Simulation summary

[DFT-r2SCAN] TaRuO₅ in P2/m, monoclinic: average volume per atom = 11.8 Å³/atom
[r²SCAN+rVV10] Te₂S₃O₁₃ in C2, monoclinic: total magnetic moment per atom = 0.00 Bohr magnetons per atom
[HSE06+D3] rocksalt AgI: calculated lowest direct bandgap = 3.70 eV, ρ = 7.22 g cm⁻³ [observed: AgI (P63mc): band gap 2.8 eV; AgI (phase not stated): density 5.67 g/cm³ (298 K)]
[DFT-r2SCAN] ordered Ba₀.₅Ca₀.₅ThO₃ in P3̄m1, trigonal: total magnetic moment per atom = 0.00 Bohr magnetons per atom